Compound & Space group & System & Functional & Cell volume per atom [Å3/atom] & lab value \\
\hline
Sb4SeTe5 & Cm & at 4 GPa & PET-OMat-S+D3(BJ) (machine-learned potential) & 27 & - \\
10H-ZnS & P63mc & +0.8% biaxial strain in the (10-10) plane & PET-MAD-S 1.6 (machine-learned potential) & 20 & unstrained ZnS (10-layer polytype, P63mc): volume 19.76 Å³/atom (diffraction) \\
RuMnAl2 & P4/mmm & - & SevenNet-0 (machine-learned potential) & 13 & - \\
Ga$_{2}$In$_{3}$N$_{5}$ & Cm & -0.75% axial strain in the [010] direction & PET-OMat-S (machine-learned potential) & 14 & - \\
Ba$_{3}$Fe$_{2}$O$_{5}$Se & P4/mmm & - & DFT-PBEsol & 16 & - \\
Ge$_{4}$Si & Imma & biaxial ε$_{∥}$ = -1%, (010) plane & SevenNet-l3i5 (machine-learned potential) & 23 & - \\
As$_{2}$S$_{2}$Sc$_{2}$Zr & Pmmm & - & DFT (LDA) & 20 & - \\
NiAs-type PtSn & P63/mmc & -1% uniaxial strain along [11-20] & DFT-PBEsol & 20 & unstrained PtSn (P63/mmc): volume 19.91 Å³/atom (diffraction) \\